## ferroelectric LiTaO3 in R3c
r2SCAN results
bulk modulus: 134 GPa
experiment: bulk modulus 126.36 GPa (trigonal, 298 K, Hill average of measured adiabatic single-crystal elastic constants)

## Mg2Co3O5 in Imm2, No. 44
rigid-ion Morse (force field) results
bulk modulus: 120 GPa

## ZrSi5N8 in F-43m, No. 216
GFN1-xTB (tight binding) results
bulk modulus: 215 GPa

## ordered KTa0.5Nb0.5Se3 in P4/mmm, No. 123
SevenNet-l3i5 (machine-learned potential) results
bulk modulus: 60 GPa

## simple cubic Sn
PBE results
bulk modulus: 47 GPa
experiment: Sn (I41/amd): bulk modulus 58.2 GPa (cast)

## ordered AlAs0.5Sb0.5 in P3m1, No. 156
revPBE results
bulk modulus: 54 GPa

## CSiO4 in C2221
MACE-MPA-0 (machine-learned potential) results
bulk modulus: 54 GPa

## ordered Cd2Sn0.5Si0.5O4 in F-43m, No. 216
PBE results
bulk modulus: 131 GPa

## MgSc2SiO6 in P-6m2, No. 187
MACE-MPA-0+D3(BJ) (machine-learned potential) results
bulk modulus: 174 GPa

## Zr2CoCu in Pm, No. 6
SevenNet-l3i5 (machine-learned potential) results
bulk modulus: 115 GPa

## B1 KF
SevenNet-0 (machine-learned potential) results
bulk modulus: 25 GPa
experiment: bulk modulus 30.5 GPa

## ordered Ga0.5Al0.5Sb0.25P0.25As0.5 in Aem2, No. 39
GFN1-xTB (tight binding) results
bulk modulus: 64 GPa

## CsKCdSe2 in P-4m2, No. 115
r2SCAN results
bulk modulus: 26 GPa

## O3-type NaCrS2 in R-3m, No. 166
MACE-MPA-0 (machine-learned potential) results
bulk modulus: 65 GPa

## Cs3ClBr2 in P-6m2, No. 187
PBEsol+D3(BJ) results
bulk modulus: 15 GPa

## Cd4SeS3 in P-43m
PBEsol results
bulk modulus: 59 GPa

## Co in Fm-3m, No. 225
PBEsol results
bulk modulus: 237 GPa
experiment: bulk modulus 182 GPa (300 K)

## TiPt7Si5Ge3 in Pm, No. 6
PET-OMat-S (machine-learned potential) results
bulk modulus: 147 GPa

## IrNiSi4 in R-3m, No. 166
PET-OMat-S (machine-learned potential) results
bulk modulus: 157 GPa

## ZnPtP2 in R3m, No. 160
PET-OMat-S (machine-learned potential) results
bulk modulus: 88 GPa

## KMgBi in P4/nmm, No. 129
PBEsol results
bulk modulus: 22 GPa

## Na3Li3As2 in P3m1
PBE results
bulk modulus: 27 GPa

## BeGeAs2 in R3m
PET-MAD-S 1.6 (machine-learned potential) results
bulk modulus: 67 GPa

## ordered Sc0.5Ga0.5N in R-3m, No. 166
PBE results
bulk modulus: 200 GPa

## ordered CdSe0.5Te0.5 in P-4m2, No. 115
PBE results
bulk modulus: 40 GPa

## In4CN3 in Pm-3m, No. 221
MACE-MPA-0 (machine-learned potential) results
bulk modulus: 169 GPa

## ordered Zr0.5Hf0.5Si in Pm, No. 6
MACE-MPA-0 (machine-learned potential) results
bulk modulus: 153 GPa

## C in Fd-3m
CHGNet 0.3.0 (machine-learned potential) results
bulk modulus: 318 GPa
experiment: bulk modulus 445 GPa (diamond, adiabatic)

## MgSiO3 ilmenite
PET-OMat-S (machine-learned potential) results
bulk modulus: 188 GPa
experiment: bulk modulus 212 GPa (ilmenite structure, 298 K, adiabatic)

## GaAlNP in P3m1
SevenNet-0 (machine-learned potential) results
bulk modulus: 63 GPa

## Sc2CoFeO6 in R3, No. 146
PET-OMat-S (machine-learned potential) results
bulk modulus: 176 GPa

## ordered KCl0.75Br0.25 in R-3m, No. 166
r2SCAN results
bulk modulus: 18 GPa